Simulation summary

According to HSE06, rhombohedral Zn2HgMg2Se5 in #160 (uniaxial strain ∥ [11-20]: +3%) (remark: without LO-TO splitting) has a highest Γ-point phonon frequency of 318 cm^-1.
According to BEEF-vdW, La4SnPb3O4 in I4mm (remark: doubtful) has a density of states N(E) averaged over approximately E_F ± 0.4 eV of 0.317 states/eV per atom.
At the PET-OMat-S (machine-learned potential) level, tetragonal Au2VNb in #123 ((110) in-plane biaxial strain of +1.5%) shows a volume of 16.9 Å³/atom.
At the HSE03 level, tetragonal ZrCo2Ge2 in #139 ((110) in-plane biaxial strain of -0.8%) shows a density of states N(E) averaged over approximately E_F ± 0.2 eV of 0.353 states/eV per atom, a ΔE vs. the undeformed cell of 2.187 meV atom⁻¹ and a mean in-plane stress σ_∥ (positive = tensile) of -3.147 GPa.
According to PBEsol+SOC, tetragonal AlGa2AgGd in #119 has a density of states N(E) averaged over approximately E_F ± 0.2 eV of 0.397 states/eV per atom, a largest atomic spin magnetic moment of 6.757 μB and a largest single-atom μ_orb (magnitude) of 0.091 μB.
According to HSE06, orthorhombic Mg2OS in #59 has a lattice parameter a of 3.526 Å, a unit cell dimension b of 3.990 Å, a lattice constant c of 7.856 Å, a volumetric mass density of 2.905 g/cc, a mean nearest-neighbour distance of 2.145 Å and a mean shortest distance from Mg to any other atom of 2.019 Å.
According to r2SCAN, tetragonal Cu2PdZr2 in #139 (remark: without LO-TO splitting) has a highest Γ-point phonon frequency of 198 cm^-1.
According to PBEsol, beta-Sn in #141 ((100) in-plane biaxial strain of +1.2%) has a bulk resistivity at room temperature of 10.6 micro-ohm cm. Measurements on unstrained Sn (body-centered tetragonal, I41/amd) find a resistivity of 11 μΩ cm (293 K).
At the PBEsol level, rhombohedral InTl2ScCl6 in #146 (uniaxial strain ∥ [1-100]: -1.5%) shows a ΔE vs. the undeformed cell of 0.181 meV atom⁻¹ and an applied uniaxial stress (σ > 0 for tension) of -0.122 GPa.
At the PBEsol level, CuY2S3 in P-3m1 (remark: doubtful) shows a (ρλ)_c of 218.7 10⁻¹⁶ Ω m².
According to r2SCAN, Ta in Im-3m has a density of states N(E) averaged over approximately E_F ± 0.2 eV of 1.276 states/eV per atom, an avg. Fermi velocity v_F of 6.141 10⁵ m/s, a polarization-averaged intraband plasma energy of 8.856 eV and a (ρλ)_avg over directions of 4.331 10⁻¹⁶ Ω m². In experiments on it, the plasma energy is 7.2 eV (295 K, Drude fit).
According to GFN1-xTB (tight binding), rhombohedral Ga4BAs5 in #160 (uniaxial strain ∥ [11-20]: +1%) has a volume of 21.9 Å³/atom.